Computed values

At the PBEsol+D3 level, As1 Br1 Cd1 Zn1 (space group R3m, no. 160) (remark: without LO-TO splitting) shows an ω_max(Γ) of 259 cm^-1.
According to SevenNet-0 (machine-learned potential), C7 Ge1 Si6 (space group R3m, no. 160) (remark: without LO-TO splitting) has an ω_max(Γ) of 833 cm^-1.
At the SevenNet-l3i5+D3(BJ) (machine-learned potential) level, Cl8 Sc1 V1 (space group P2, no. 3) (remark: without LO-TO splitting) shows an ω_max(Γ) of 411 cm^-1.
According to GGA-PBE, Ga1 In2 Lu1 O6 (space group P-6m2, no. 187) (remark: without LO-TO splitting) has an ω_max(Γ) of 651 cm^-1.
According to GFN1-xTB (tight binding), Ge7Si (space group Pmm2) (-3% biaxial strain in the (100) plane) (remark: without LO-TO splitting) has an ω_max(Γ) of 333 cm^-1.
According to GGA-PBE, Sc2InN3 (space group Immm) (remark: without LO-TO splitting) has an ω_max(Γ) of 532 cm^-1.
According to GGA-PBEsol, Al1 Ga3 P3 Sb1 (space group P3m1, no. 156) (remark: without LO-TO splitting) has an ω_max(Γ) of 434 cm^-1.
At the r²SCAN level, Cd3 S1 Se1 Te1 (space group P3m1, no. 156) (remark: without LO-TO splitting) shows an ω_max(Γ) of 268 cm^-1.
According to GGA-PBEsol, L12 Pd₃Sn (remark: without LO-TO splitting) has an ω_max(Γ) of 201 cm^-1.
At the GGA-PBE level, half-Heusler TaFeSb (space group F-43m) (-3% uniaxial strain along [110]) (remark: without LO-TO splitting) shows an ω_max(Γ) of 282 cm^-1.
At the SevenNet-0 (machine-learned potential) level, aluminum niobate (AlNbO₄) (space group P-4m2, no. 115) (remark: without LO-TO splitting) shows an ω_max(Γ) of 700 cm^-1.
At the GGA-PBE level, tetragonal perovskite BTO (+2.4% uniaxial deformation along [001]) (remark: without LO-TO splitting) shows an ω_max(Γ) of 604 cm^-1. Experiment gives unstrained BaTiO3 (P4mm) a highest zone-centre phonon of 515 cm⁻¹ (single crystal, Raman).
At the SevenNet-0 (machine-learned potential) level, Mg3 Se1 Te2 (space group I-4m2, no. 119) (remark: without LO-TO splitting) shows an ω_max(Γ) of 273 cm^-1.
According to MACE-MPA-0 (machine-learned potential), La3Sn2N3O4 (space group Immm) (remark: without LO-TO splitting) has an ω_max(Γ) of 763 cm^-1.
At the r2SCAN+D3(BJ) level, arsenolite (arsenic(III) oxide) (remark: without LO-TO splitting) shows an ω_max(Γ) of 796 cm^-1. Experiment gives As2O3 (P21/c) a highest zone-centre phonon of 814 cm⁻¹ (Raman).
At the GGA-PBEsol level, hafnium nitride (HfN) (space group P6₃/mmc, no. 194) (remark: without LO-TO splitting) shows an ω_max(Γ) of 667 cm^-1.
At the GFN1-xTB (tight binding) level, In6 N5 P1 (space group P3m1, no. 156) (remark: without LO-TO splitting) shows an ω_max(Γ) of 438 cm^-1.
At the GGA-PBEsol level, Ga1 Ge1 H1 Sr1 (space group P3m1, no. 156) (remark: without LO-TO splitting) shows an ω_max(Γ) of 1095 cm^-1.
According to revPBE, alpha-GeTe (space group R3m) (+1.5% biaxial strain in the (0001) plane) (remark: without LO-TO splitting) has an ω_max(Γ) of 140 cm^-1. As measured, unstrained GeTe (rhombohedral, R3m) has a highest zone-centre phonon of 123 cm⁻¹ (A1 mode, Raman).
According to PBE+D3(BJ), Mo2SeTe3 (space group P3m1) (+2% uniaxial strain along [11-20]) (remark: without LO-TO splitting) has an ω_max(Γ) of 312 cm^-1.
At the PET-MAD-S 1.6 (machine-learned potential) level, N2 Nb1 Ta1 (space group C2, no. 5) (remark: without LO-TO splitting) shows an ω_max(Γ) of 706 cm^-1.
At the GGA-PBEsol level, a 2D sheet of Ge2 S1 Se1 (biaxially strained in plane by +1%) (remark: without LO-TO splitting) shows an ω_max(Γ) of 315 cm^-1.
According to SevenNet-l3i5 (machine-learned potential), Sn3Zn2S5 (space group I4/mmm) (remark: without LO-TO splitting) has an ω_max(Γ) of 269 cm^-1.
According to PET-MAD-S 1.6 (machine-learned potential), Al4 B1 In1 N6 (space group P3m1, no. 156) (remark: without LO-TO splitting) has an ω_max(Γ) of 1150 cm^-1.